First-principles data

* BeHgZnTe3 in Cm: PW91 (remark: doubtful: it includes the strain energy of another functional's geometry) formation energy -0.33 eV/atom
* CrB-type SrSi in Cmcm, (0 0 1) face, film thickness 6.1 Å: DFT-PBE density of states within about 0.2 eV of the Fermi level 1.085 states/eV per atom
* Sr3Fe2O5Cl2 in I4/mmm, Te substituting for Cl, x_Te = 12.5%: DFT-PBEsol (remark: not the ground state) density of states within about 0.4 eV of the Fermi level 0.324 states/eV per atom, spin polarisation near the Fermi level -26.39 %, net spin moment of the cell 28.14 μB, largest spin moment on one atom 2.878 μB
* ScTlS2 in P63/mmc: PET-OMat-S (machine-learned potential) volume 23.5 Å³/atom
* TaW2 in P-3m1: DFT-r2SCAN (remark: doubtful) mean Fermi velocity 7.198 10⁵ m/s
* ZrSeTe in P-3m1, N substituting for Se, substituted fraction x = 1/8: PBE+D3(BJ) lattice constant a 3.785 Å, lattice constant c 12.60 Å, mean distance from the doped site to its 3 nearest neighbours 2.071 Å, change in volume per atom -1.627 %
* Al4SnGeSi2O14 in Cm: DFT-PBE mean distance from Ge to its 4 nearest neighbours 1.832 Å, mean distance from Sn to its 4 nearest neighbours 2.004 Å
* HfWO5 in Pmm2, N substituting for O (site 6 of 6), x_N = 5%: DFT-PBEsol lattice constant a 3.839 Å, lattice constant b 13.29 Å, lattice constant c 3.889 Å, mean distance from the doped site to its 2 nearest neighbours 2.007 Å, change in volume per atom 1.030 %
* Cd2MnS3 in Imm2, (0 1 0) face, film thickness 6.0 Å: DFT-PBEsol magnetic moment 0.83 μB/atom
* Ga2Sc3N5 in C2/m: PET-MAD-S 1.6 (machine-learned potential) volume 10.6 Å³/atom
* Mg3HgS3Se in Pm: DFT-PBEsol lattice constant a 6.625 Å, lattice constant b 4.107 Å, lattice constant c 7.071 Å
* Nb4CN in P21/m: DFT-PBEsol formation energy -0.76 eV/atom
* BP in P63/mmc, 2D sheet, layer count 3: r²SCAN+rVV10 electron affinity 4.92 eV
* PtNi3Ge2Si2 in Amm2, Sb substituting for Ge (6-fold site), x_Sb = 12.5%: DFT-PBE lattice constant a 3.433 Å, lattice constant b 6.454 Å, lattice constant c 9.847 Å, mean distance from the doped site to its 6 nearest neighbours 2.546 Å, change in volume per atom 1.959 %
* SnGeS2 in Pmc21, 2D sheet, layer count 2: r²SCAN+rVV10 (remark: doubtful) ionization potential 5.18 eV
* GaAlP2 in P3m1, neutral P on the Al site, pure-element reservoirs, 36-atom supercell: DFT-r2SCAN formation energy 3.42 eV
* LiLaSnP2 in Pmmm, neutral Sn monovacancy, 30-atom supercell: AM05 density of states within about 0.4 eV of the Fermi level 0.316 states/eV per atom
* KO3Br in R3m: DFT-PBEsol volume 16.8 Å³/atom [measured: volume = 16.95 Å³/atom (diffraction)]
* ZrCuSi2 in P4/nmm, (1 0 0) face, film thickness 7.4 Å: PET-MAD-S 1.6 (machine-learned potential) surface energy 1.98 J/m2
* SrCu2O3 in Cmmm: DFT-r2SCAN formation energy -1.51 eV/atom
* MgAgSb in F-43m, Si substituting for Sb, 1 in 8: DFT-r2SCAN density of states within about 0.4 eV of the Fermi level 0.130 states/eV per atom
* HfZrN2 in P-6m2, (11-20) face, film thickness 6.3 Å: DFT-PBE work function 3.80 eV
* Mg2CdZnO4 in P3m1: DFT-PBEsol elastic constant C13 91.80 GPa, elastic constant C33 183.0 GPa, elastic constant C44 30.31 GPa, Poisson's ratio (Hill average) 0.367, longitudinal speed of sound in a polycrystal 5.915 km/s, transverse speed of sound in a polycrystal 2.708 km/s
* HfTaC2 in R-3m, F substituting for C, substituted fraction x = 1/14: DFT-PBE density of states within about 0.4 eV of the Fermi level 0.273 states/eV per atom
* CrB in Cmcm, (001) surface, 8.7 Å film: DFT-PBEsol (remark: doubtful) surface energy 4.39 J/m2
* In2Al2P3As in Pm, neutral P on the As site, pure-element reservoirs, 32-atom supercell: DFT-PBE (remark: doubtful: it includes the strain energy of another functional's geometry) formation energy -0.33 eV
* NiCoS2 in P-3m1: DFT-PBEsol lattice constant a 3.359 Å, lattice constant c 5.058 Å, density 6.106 g/cm³, mean distance to the nearest neighbour 2.296 Å, shortest distance between two atoms 2.276 Å
* Hf2ZrTiN4 in I4/mmm, C substituting for N (next to 2 Hf, 2 Ti and 2 Zr), substituted fraction x = 1/16: DFT-PBE (remark: doubtful: it includes the strain energy of another functional's geometry) substitution energy 1.33 eV
* Fe3PtNi2 in Cmmm: SevenNet-0 (machine-learned potential) lowest optical phonon at the zone centre (negative if imaginary) 96.38 cm⁻¹
* Ge5SiN8 in Pm, neutral Ge monovacancy (site 3 of 5), 28-atom supercell: DFT-PBEsol net spin moment of the cell 4 μB, largest spin moment on one atom 0.328 μB
* BaB6 in Pm-3m, Cs substituting for Ba, substituted fraction x = 1/4: DFT-PBEsol substitution energy 3.84 eV
* ZnAl2 in P-3m1, Ni substituting for Zn, under -3% of biaxial strain in the (0001) plane ({111} on the underlying cubic axes), 1 in 9: DFT-PBE lattice constant a 2.741 Å, lattice constant c 7.053 Å, mean distance from the doped site to its 12 nearest neighbours 2.722 Å, change in volume per atom -1.647 %